At the PET-MAD-S 1.6 (machine-learned potential) level, tetragonal HfPd₂Si₂ (space group No. 139) shows a volume of 15 A^3/atom.
At the rev-vdW-DF2 level, monoclinic In₂AlTeSe₂ (space group No. 8) shows a volume of 30 A^3/atom.
At the MEAM (force field) level, monoclinic Ni₃Cu (space group No. 12) shows a volume of 11 A^3/atom.
According to r²SCAN, rhombohedral Cu₇In₆ (space group No. 166) has a volume of 17 A^3/atom.
According to r²SCAN, tetragonal La₂Y₂Sb₃Bi (space group No. 139) has a volume of 33 A^3/atom.
According to PBEsol, tetragonal Ti₄VBi₂ (space group No. 140) has a volume of 20 A^3/atom.
At the PBEsol level, orthorhombic CaAgCu₂Ni₂ (space group No. 44) shows a volume of 14 A^3/atom.
According to HSE06+D3, trigonal ZrMoWO₈ (space group No. 156) has a volume of 17 A^3/atom.
According to EAM (force field), Fe5AgPt3Ni (space group Pmm2) has a volume of 13 A^3/atom.
At the HSEsol level, monoclinic Nb₄PdPt₃Ge₄ (space group No. 6) shows a volume of 15 A^3/atom.
According to r²SCAN, Ho2Fe6BC3 (space group P-6m2) (remark: doubtful: it relaxed to a cell whose proportions differ from the given one's by over 8%) has a volume of 11 A^3/atom.
According to PBEsol, tetragonal Pt₄Ag₅ (space group No. 139) has a volume of 16 A^3/atom.
According to SevenNet-0 (machine-learned potential), monoclinic YO₂ (space group No. 12) has a volume of 13 A^3/atom. Measurements on YO2 (P21/c) find a volume of 17.16 Å³/atom (diffraction).
At the r2SCAN+D3(BJ)-ATM level, cubic KVCl₆ (space group No. 216) shows a volume of 27 A^3/atom.
According to HSE06, monoclinic BaSr₂Mg₃O₆ (space group No. 5) has a volume of 16 A^3/atom.
According to HISS, trigonal Sr₃FeSn₂O₉ (space group No. 164) has a volume of 12 A^3/atom.
According to rev-vdW-DF2, Pb2Sn2TeSe3 (space group Cm) has a volume of 29 A^3/atom.
At the PBEsol level, orthorhombic Mg₂Zn₂CdO₅ (space group No. 44) shows a volume of 13 A^3/atom.
According to HSE06+D3, AgBiOS (space group P4/nmm) has a volume of 17 A^3/atom.
At the rev-vdW-DF2 level, tetragonal BaO₁₀ (space group No. 123) shows a volume of 17 A^3/atom.
According to PET-OMat-S (machine-learned potential), Mg4ZnGa (space group P4/mmm) has a volume of 20 A^3/atom.
At the SevenNet-l3i5 (machine-learned potential) level, rhombohedral Ta₆Al₇ (space group No. 166) shows a volume of 16 A^3/atom.
At the PBEsol level, LaPt2Si2 (space group Fmmm) shows a volume of 18 A^3/atom.
At the PET-MAD-S 1.6+D3(BJ) (machine-learned potential) level, KInAs (space group P-1) shows a volume of 30 A^3/atom.